Simulation summary

formula	space group	case	experimental value	theory	remark	V/N [Å³ per atom]
PrOCl (praseodymium oxychloride)	P4/nmm	biaxially strained by -3% in the (001) plane	unstrained PrOCl (P4/nmm): volume 18.63 Å³/atom (diffraction)	LDA	-	16.6
CaPbSn2O6	Pmm2	-	-	PBEsol	-	13.5
zinc silicate phase II	-	biaxially strained by -0.75% in the (001) plane	unstrained Zn2SiO4 (R-3): volume 12.42 Å³/atom (diffraction)	PET-OMat-S (machine-learned potential)	-	11.8
Co3PdSi4	R3	-	-	PBEsol	-	11.4
CuAu-ordered GaAs0.5Sb0.5	-	-	-	PBE	-	26.8
CdTe	P63mc	-	CdTe (F-43m): volume 34.01 Å³/atom (diffraction)	Stillinger-Weber (force field)	-	34.0
α-titanium	-	-	volume 17.64 Å³/atom (diffraction)	PBEsol	-	16.7
ScGaAl2N4	P3m1	-	-	PET-OMAD-S (machine-learned potential)	-	11.6
RbAu3AsI	P3m1	-	-	PET-OMat-S (machine-learned potential)	-	35.3
ordered WS0.75Se1.25	Cm	-	-	PBE+D3(BJ)	-	19.0
Sc2AgTiN4	P-6m2	biaxially strained by -1% in the (0001) plane	-	PBE	-	13.0
InSc5N5Sb	P3m1	-	-	optB88-vdW	-	16.9
HfPtS2Se2	Pm	-	-	PBE+D3(BJ)	-	20.9
SrTi2SnS6	P4/mmm	at 6 GPa	-	MACE-MPA-0 (machine-learned potential)	-	20.0
Ti2RuCu	P4mm	-	-	PET-OMat-S (machine-learned potential)	-	14.6
Zr2FeCu3	R-3m	-	-	optB86b-vdW	doubtful	14.5
PbGeO4	Cmmm	-	-	SevenNet-0 (machine-learned potential)	-	12.1
BaSnHf2O6	Amm2	-	-	MACE-MPA-0+D3(BJ) (machine-learned potential)	-	14.6
B2 AlRu	Pm-3m	-	volume 13.39 Å³/atom (diffraction)	revTPSS	-	13.3
Fe2Co3	I4/mmm	-	-	PBE	-	11.2
h-boron nitride	-	external pressure of 0.5 GPa	BN (P63/mmc) at ambient pressure: volume 9.04 Å³/atom (diffraction)	rev-vdW-DF2	-	8.8
Mg2CdZn3Se6	P3m1	biaxially strained by -0.5% in the (11-20) plane	-	CHGNet 0.3.0+D3(BJ) (machine-learned potential)	-	24.6
B1 tantalum carbide	-	-	volume 11.04 Å³/atom (diffraction)	SevenNet-0 (machine-learned potential)	-	11.3
AuAg3	P-6m2	-	-	PBEsol	-	16.8
ordered InGa0.5Al0.5O3	Cm	biaxially strained by +0.5% in the (100) plane	-	PBE	-	12.3
TiNiSi	F-43m	-	TiNiSi (Pnma): volume 13.19 Å³/atom (diffraction)	r2SCAN	-	14.2
zincblende gallium nitride	-	-	GaN (P63mc): volume 11.52 Å³/atom (diffraction)	PBE+D3(BJ)	-	11.7
Nb5MoC3B3	P3m1	external pressure of 7.5 GPa	-	PBE	-	11.2
fluorite titanium dioxide	Fm-3m	-	TiO2 (P42/mnm): volume 10.41 Å³/atom (diffraction)	vdW-DF-cx	-	9.2
delta′-dititanium nitride	-	biaxially strained by -1.5% in the (001) plane	unstrained Ti2N (I41/amd): volume 12.58 Å³/atom (diffraction)	r2SCAN	-	12.3
Cr2Mn2C	P4/mmm	-	-	PET-OMat-S (machine-learned potential)	-	10.6
GaAlBi2	P3m1	-	-	PBEsol	-	31.8